{"compound": "TiHfN₂O", "space_group": "Cc", "method": "DFT (PBE)", "highest zone-center phonon frequency of the computed cell [1/cm]": 795.0}
{"compound": "SnSi₅N₈", "space_group": "Pm", "system": "neutral silicon-site vacancy (site 4 of 5), calculated in a cell of 28 atoms", "method": "HSE03", "remark": "doubtful: the cell, or its vacuum, may be too small for this result", "calculated largest energy gap near the Fermi level [eV]": 2.092, "calculated HOMO-LUMO energy gap ΔE_HL [eV]": 1.035, "total magnetic moment per cell [Bohr magnetons]": 2, "maximum site-projected spin moment [Bohr magnetons]": 0.522}
{"compound": "SnMoS4", "space_group": "Cm", "system": "sheet, 1 layer", "method": "PBE+D3(BJ)", "work function [eV]": 5.90}
{"compound": "ferroelectric lithium tantalate", "space_group": "R3c", "measured": "formation enthalpy = -1416 kJ/mol (rhombohedral, powder, 298 K, oxide melt solution calorimetry with thermochemical cycle)", "method": "LAK", "remark": "doubtful: it includes the strain energy of another functional's geometry", "formation energy [eV/atom]": -3.05}
{"compound": "SnZrSr₂O₆", "space_group": "I4/m", "system": "neutral zirconium-on-strontium antisite defect, calculated in a cell of 30 atoms", "method": "HSE06 hybrid DFT", "remark": "doubtful: the moment doesn't fit the electron count, so bands are partly filled on this k-mesh", "calculated largest energy gap near the Fermi level [eV]": 3.624, "calculated HOMO-LUMO energy gap ΔE_HL [eV]": 0.000, "total magnetic moment per cell [Bohr magnetons]": 1.247, "maximum site-projected spin moment [Bohr magnetons]": 0.707}
{"compound": "Zr2CSe", "space_group": "R-3m", "system": "(11-20) surface, 3.5 Å film", "method": "PET-MAD-S 1.6 (machine-learned potential)", "specific surface energy [J m-2]": 1.71}
{"compound": "NbMo2", "space_group": "Fmmm", "system": "(100) surface, 6.3 Å film", "method": "RPBE", "average DOS within approximately ±0.2 eV of the Fermi level [states/eV per atom]": 1.321}
{"compound": "GeSi₇", "space_group": "Pm", "method": "DFT (PBEsol)", "average volume per atom [Å³ per atom]": 20.3}
{"compound": "HfSiS", "space_group": "P4/nmm", "system": "(100) surface, 8.8 Å film", "method": "WC", "work function [eV]": 4.45}
{"compound": "BaSi", "system": "(100) film, about 8 Å thick, with Y for the outermost Ba", "method": "DFT (PBEsol)", "average DOS within approximately ±0.2 eV of the Fermi level [states/eV per atom]": 1.083}
{"compound": "MgO (magnesium oxide)", "system": "(110) slab, d_slab = 13.5 Å", "measured": "MgO (rocksalt, Fm-3m): electron affinity = 0.85 eV (300 K)", "method": "HSEsol", "E_vac − E_CBM [eV]": 2.32}
{"compound": "GaInPAs", "space_group": "Cm", "method": "DFT (PBE)", "average volume per atom [Å³ per atom]": 25.0}
{"compound": "Ga3Al2Sb5", "space_group": "Imm2", "method": "DFT (PBE)", "average volume per atom [Å³ per atom]": 30.1}
{"compound": "SnS₂ (tin disulfide)", "space_group": "Fd3̄m", "measured": "SnS2 (CdI2 type, P-3m1): band gap = 2.21 eV (single crystal, 300 K, indirect, allowed transitions, optical absorption)", "method": "DFT (PBEsol)", "calculated VBM–CBM gap [eV]": 1.06}
{"compound": "YSi₂TaO₈", "space_group": "I4̄", "system": "neutral silicon-site vacancy (site 1 of 2), 24-atom supercell, elemental reference states", "method": "r²SCAN+rVV10", "remark": "doubtful: it includes the strain energy of another functional's geometry", "E_form [eV]": 14.09}
{"compound": "Ni3Sn-type Ni₃Zr", "method": "r²SCAN+SOC", "average DOS within approximately ±0.4 eV of the Fermi level [states/eV per atom]": 0.337}